{"compound": "orthorhombic In2PbP2", "space_group": "Cmcm", "method": "PBEsol", "lattice constant a [Å]": 3.225, "lattice constant b [Å]": 13.35, "lattice constant c [Å]": 11.27, "density [g/cm³]": 6.830, "mean distance to the nearest neighbour [Å]": 2.573, "shortest distance from In to its first shell of neighbours [Å]": 2.636}
{"compound": "Ca2Bi", "space_group": "I4/mmm", "method": "PBE", "lattice constant a [Å]": 4.868, "lattice constant c [Å]": 17.03, "density [g/cm³]": 4.759, "mean distance to the nearest neighbour [Å]": 3.276, "expt.": "a = 4.72, c = 16.54 Å (X-ray diffraction)"}
{"compound": "orthorhombic BaPd2SbBi", "space_group": "Pmm2", "system": "ε_biax = -2.4% in the (001) plane", "method": "PBE", "lattice constant a [Å]": 4.752, "lattice constant b [Å]": 4.761, "lattice constant c [Å]": 11.28, "density [g/cm³]": 8.863, "mean distance to the nearest neighbour [Å]": 2.918, "shortest distance from Pd to its first shell of neighbours [Å]": 2.716}
{"compound": "orthorhombic CuBiSCl2", "space_group": "Cmcm", "system": "under uniaxial strain of +2% in the [100] direction", "method": "PBE+D3(BJ)", "lattice constant a [Å]": 4.094, "lattice constant b [Å]": 12.39, "lattice constant c [Å]": 8.431, "density [g/cm³]": 5.831, "mean distance to the nearest neighbour [Å]": 2.552, "shortest distance from Bi to its first shell of neighbours [Å]": 2.713, "expt.": "CuBiSCl2 (Cmcm): a = 3.969, b = 12.786, c = 8.597 Å (X-ray diffraction on powder and single crystals, on the paper's own axes)"}
{"compound": "orthorhombic HfZr2O6", "space_group": "Immm", "system": "4 GPa", "method": "PBEsol", "lattice constant a [Å]": 3.554, "lattice constant b [Å]": 5.027, "lattice constant c [Å]": 10.66, "density [g/cm³]": 7.966, "mean distance to the nearest neighbour [Å]": 2.169}
{"compound": "orthorhombic PtPdSi2", "space_group": "Pmn21", "method": "PBEsol", "lattice constant a [Å]": 3.539, "lattice constant b [Å]": 5.553, "lattice constant c [Å]": 5.993, "density [g/cm³]": 10.09, "mean distance to the nearest neighbour [Å]": 2.425, "shortest distance from Pd to its first shell of neighbours [Å]": 2.416}
{"compound": "LaSO", "space_group": "Cmce", "system": "-1.5% uniaxial strain along [100]", "method": "PBEsol", "lattice constant a [Å]": 12.96, "lattice constant b [Å]": 5.892, "lattice constant c [Å]": 5.888, "density [g/cm³]": 5.523, "mean distance to the nearest neighbour [Å]": 2.279, "shortest distance from La to its first shell of neighbours [Å]": 2.365, "expt.": "LaSO (Cmce): a = 13.215, b = 5.943, c = 5.938 Å (diffraction, on the paper's own axes)"}
{"compound": "cubic Zr3TiO8", "space_group": "P-43m", "method": "PBEsol", "lattice constant a [Å]": 5.057, "density [g/cm³]": 5.774, "mean distance to the nearest neighbour [Å]": 1.997}
{"compound": "monoclinic Hf5NbN6", "space_group": "C2/m", "system": "under uniaxial strain of -2% in the [100] direction", "method": "PBEsol", "lattice constant a [Å]": 9.798, "lattice constant b [Å]": 4.485, "lattice constant c [Å]": 6.387, "density [g/cm³]": 13.35, "mean distance to the nearest neighbour [Å]": 2.204, "shortest distance from N to its first shell of neighbours [Å]": 2.189}
{"compound": "cubic RuFeNiAl", "space_group": "F-43m", "method": "PBE", "lattice constant a [Å]": 5.881, "density [g/cm³]": 7.922, "mean distance to the nearest neighbour [Å]": 2.546, "shortest distance from Al to its first shell of neighbours [Å]": 2.546, "longest distance from Al to its first shell of neighbours [Å]": 2.546}
{"compound": "CuNbO3", "space_group": "R-3c", "system": "-3% uniaxial strain along [11-20]", "method": "PBE", "lattice constant a [Å]": 5.245, "lattice constant c [Å]": 14.48, "density [g/cm³]": 6.060, "mean distance to the nearest neighbour [Å]": 1.986, "shortest distance from O to its first shell of neighbours [Å]": 1.974, "longest distance from O to its first shell of neighbours [Å]": 2.025}
{"compound": "InSc2BN4", "space_group": "Cm", "system": "+1.5% biaxial strain in the (010) plane", "method": "PBEsol", "lattice constant a [Å]": 11.57, "lattice constant b [Å]": 3.376, "lattice constant c [Å]": 5.823, "density [g/cm³]": 4.512, "mean distance to the nearest neighbour [Å]": 1.836, "shortest distance from Sc to its first shell of neighbours [Å]": 2.016}